Formula, Space group, System, Theory, Remark, Atomic volume [A^3/atom], observed
monoclinic CaPb3Ge2O8, "C2, #5", -, r2SCAN, -, 15.3, -
rhombohedral niobium gallium carbide Nb2GaC, "R-3m, #166", -, r2SCAN-L, -, 14.7, -
ZrTi2NiSi4, Pm, -2.4% biaxial strain in the (001) plane, PET-OMat-S (machine-learned potential), -, 15.5, -
hexagonal Hf3Zr3GeSi2, "P-62m, #189", ε_biax = +0.5% in the (11-20) plane, HSE06, -, 19.7, -
monoclinic Hf3Si3N8, "C2, #5", ε_biax = +0.5% in the (001) plane, PET-OMAD-S+D3(BJ) (machine-learned potential), -, 11.4, -
trigonal hafnium zirconium vanadium sulfide HfZrVS6, "P3m1, #156", -, MACE-MPA-0+D3(BJ) (machine-learned potential), -, 20.1, -
CeLi2Au3, P4/mmm, -, MS-B86bl, -, 17.5, -
MoWN2, P-6m2, at 5 GPa, r2SCAN, -, 10.1, -
monoclinic indium titanium telluride In2TiTe3, "P2_1/m, #11", -, r2SCAN+rVV10, -, 29.0, -
tetragonal PbGe2SeTe2, "I4/mmm, #139", -, r2SCAN, -, 27.8, -
WIr2Ga, P4/mmm, -, MACE-MPA-0 (machine-learned potential), -, 14.6, -
triclinic MgAg2GeSe4, "P1, #1", -, PBEsol, -, 25.3, -
Ca2Rh3Pt, R-3m, at 5 GPa, optB88-vdW, -, 17.5, -
orthorhombic PVO4, "Cmcm, #63", -, HSE06, -, 10.1, volume = 10.65 Å³/atom (diffraction)
trigonal lanthanum platinum aluminum oxide LaPtAlO6, "P312, #149", -, optB88-vdW, -, 13.3, -
tetragonal yttrium scandium antimonide YScSb, "P4/nmm, #129", -, PBEsol, -, 24.8, -
orthorhombic Ta-V-W compound Ta4VW, "Pmmm, #47", -, GAM, -, 17.1, -
monoclinic RbAsBr4, "C2, #5", -, r2SCAN, -, 38.4, -
C8H7BrO2, P-1, at 4 GPa, HSE06+D3(BJ), doubtful: the cell isn't fully relaxed, 8.7, "C8H7BrO2 (P-1) at ambient pressure: volume = 10.70 Å³/atom (173 K, diffraction)"
orthorhombic thallium gallium aluminum antimonide Tl3GaAlSb5, "Imm2, #44", ε_biax = -0.8% in the (010) plane, PBEsol, -, 33.1, -
TaTiRu2, Pmma, +1.5% biaxial strain in the (010) plane, r2SCAN, -, 15.7, -
rhombohedral Rb2ZrI3Br3, "R-3m, #166", -, r2SCAN, -, 40.3, -
monoclinic Ti-W compound Ti2W5, "C2/m, #12", uniaxially strained by +0.8% along [010], PET-OMat-S (machine-learned potential), -, 16.2, -
RuS2, P-3m1, -, rev-vdW-DF2, -, 16.6, RuS2 (Pa-3): volume = 14.72 Å³/atom (diffraction)
monoclinic Sn3Ge7Si2, "Cm, #8", ε_biax = +1% in the (010) plane, PET-OMat-S (machine-learned potential), -, 26.5, -
orthorhombic Pt-Co-Ni compound PtCo4Ni3, "Pmm2, #25", ε_biax = +1% in the (010) plane, EAM (force field), -, 11.5, -
tetragonal Ta-V-Pd compound TaVPd, "P4mm, #99", under 3 GPa pressure, PBEsol, -, 14.9, -
BaSr3Au4Pb4, C2/m, -, SevenNet-l3i5 (machine-learned potential), -, 30.9, -
triclinic AuFeFBr3, "P1, #1", -, r2SCAN+D3(BJ), -, 27.6, -
VAsO5, P4/nmm, -, r2SCAN+D3(BJ), -, 12.3, "VAsO5 (P21/c): volume = 11.92 Å³/atom (298 K, diffraction)"
triclinic C12H10CuN12, "P-1, #2", -, rVV10, -, 10.5, "volume = 10.92 Å³/atom (293 K, diffraction)"
trigonal Ru-Ag-Cu compound Ru2AgCu5, "P3m1, #156", uniaxially strained by +1.5% along [0001], r2SCAN, -, 13.1, -